Ga3V3N8 (space group P-6); LDA; theoretical VBM–CBM gap 0.18 eV
Mg4TiSnO8 (magnesium titanium tin oxide) (space group P2/m); MACE-MPA-0+D3(BJ) (machine-learned potential); V/N 10.8 Å³/atom
PbGeO2 (space group P4/nmm); LDA (remark: doubtful: it includes the strain energy of another functional's geometry); ΔE_f -1.30 eV per atom
Co-Ni-Cu compound Co3Ni3Cu2 (space group Pmm2), +1% biaxial strain in the (100) plane; EAM (force field); V/N 11.4 Å³/atom
AlIn3Sb2Bi2 (space group Fmm2), +2% uniaxial strain along [010]; GGA-PBE; distance from aluminum to the furthest atom in its first coordination sphere 2.949 Å; average transverse strain -0.899 %
ScAl3N4 (scandium aluminum nitride) (space group P3m1); GGA-PBEsol; V/N 11.4 Å³/atom
Tl3AsSe2S (space group Cm), +1.6% uniaxial strain along [001]; GGA-PBE; distance from thallium to the furthest atom in its first coordination sphere 3.564 Å; average transverse strain -0.530 %
IrPb (space group Pm-3m); PET-OMAD-S (machine-learned potential); ΔE relative to P6/mmm 238.0 meV/atom
Ti-Ta-Ru compound TiTaRu2 (space group Fm-3m); GGA-PBEsol (remark: doubtful); electronic density of states near the Fermi level (within about 0.2 eV) 0.829 states/eV per atom
hafnium(IV) sulfide, two-dimensional structure, +2.25% biaxial strain in its plane; GGA-PBE; conduction-band effective mass 0.49 m₀
Ni3Co3Sn2 (space group Pmm2); GGA-PBE; total magnetic moment per atom 0.47 μB/atom
ZrTiPd2Si4 (zirconium titanium palladium silicide) (space group Pm); GGA-PBEsol; shortest Pd–X distance (X in the first shell) 2.466 Å; distance from palladium to the furthest atom in its first coordination sphere 2.740 Å
octalithium plumbate (space group R-3); SCAN; theoretical smallest direct gap 3.148 eV
Co-Cu compound CoCu (space group P-6m2), -0.8% biaxial strain in the (10-10) plane; GGA-PBE; electronic density of states near the Fermi level (within about 0.2 eV) 0.991 states/eV per atom; mean carrier speed at the Fermi energy 3.232 10⁵ m/s; spin polarization around the Fermi energy -66.04 %; max. atomic spin moment m_s 1.596 Bohr magnetons; strain energy 1.450 meV/atom; half-trace of the in-plane stress tensor (compression negative) -2.294 GPa
Cu (space group Fm-3m), +3% uniaxial strain along [111]; PET-OMat-S (machine-learned potential); V/N 12.0 Å³/atom [experiment: unstrained Cu (Fm-3m): volume 11.81 Å³/atom (diffraction)]
Ga5AlAs6 (gallium aluminum arsenide) (space group Cm), +1.5% biaxial strain in the (001) plane; GFN1-xTB (tight binding); strain energy 3.408 meV/atom; half-trace of the in-plane stress tensor (compression negative) 1.599 GPa
MnCdSSe (space group P3m1), spins alternating (10-11) planes; GGA-PBE; V/N 25.5 Å³/atom
NiN6H12O4 (space group C2/m), +3.6% uniaxial strain along [010]; r2SCAN+rVV10; lattice parameter a 10.34 Å; b lattice parameter 6.820 Å; unit cell dimension c 5.743 Å; D_calc 1.976 g/cm3; average nearest-neighbor distance 1.128 Å; shortest H–X distance (X in the first shell) 1.020 Å [experiment: NiN6H12O4 (C2/m): a = 10.628, b = 6.887, c = 5.974 Å (single crystal, 295 K, single-crystal X-ray diffraction, on the paper's own axes); unstrained NiN6H12O4 (trans, monoclinic, C2/m): density 1.82 g/cm³ (295 K)]
B2 MgLa; GGA-PBE; electronic density of states near the Fermi level (within about 0.2 eV) 1.069 states/eV per atom; mean carrier speed at the Fermi energy 3.479 10⁵ m/s
gallium(III) fluoride (space group R-3c); PET-OMat-S (machine-learned potential); V/N 12.5 Å³/atom [experiment: volume 11.77 Å³/atom (293 K, diffraction)]
Zr2NbN3 (zirconium niobium nitride) (space group I4/mmm), +1.5% uniaxial strain along [001]; WC; electronic density of states near the Fermi level (within about 0.2 eV) 0.403 states/eV per atom
InAlN2 (indium aluminum nitride) (space group P3m1), -3% uniaxial strain along [0001]; PBE+D3(BJ); hole effective mass (harmonic mean over directions) 0.497 m₀; strain energy 9.078 meV/atom; σ_uniaxial (tensile > 0) -7.084 GPa
Mn-Fe-Ni compound MnFeNi6 (space group Cmmm); MEAM (force field); bulk elastic modulus 181 GPa
Ta-Ru-Ir-Co compound TaRuIrCo (space group Pmmm); LDA; electronic density of states near the Fermi level (within about 0.2 eV) 0.852 states/eV per atom; mean carrier speed at the Fermi energy 4.008 10⁵ m/s
rhombohedral BaTiO3 (space group R3m), +3% biaxial strain in the (0001) plane; PBE0; theoretical smallest direct gap 5.444 eV [experiment: unstrained BaTiO3 (P4mm): smallest direct gap 3.05 eV (298 K, optical absorption)]
HfW2MoN4 (hafnium tungsten molybdenum nitride) (space group P-3m1), +1.5% biaxial strain in the (10-10) plane; MACE-MPA-0 (machine-learned potential); strain energy 9.156 meV/atom; half-trace of the in-plane stress tensor (compression negative) 9.198 GPa
Ti3SiO8 (space group C2/m); GGA-PBE; theoretical smallest direct gap 1.534 eV
MgReS4 (magnesium rhenium sulfide) (space group P2/m), on the lattice of MnReS4; GGA-PBEsol; electronic density of states near the Fermi level (within about 0.2 eV) 0.317 states/eV per atom
Sb3InO4Se2 (space group Amm2); LDA; electronic density of states near the Fermi level (within about 0.2 eV) 0.090 states/eV per atom
HfSSe (space group C2/m); HSEsol; theoretical VBM–CBM gap 1.21 eV
Al3In3AsSb5 (space group Pmm2), +2% biaxial strain in the (001) plane; MACE-MPA-0+D3(BJ) (machine-learned potential); strain energy 4.098 meV/atom; half-trace of the in-plane stress tensor (compression negative) 1.059 GPa
Cr2SbTe2 (space group P6_3/mmc); rev-vdW-DF2; ΔE_f -0.04 eV per atom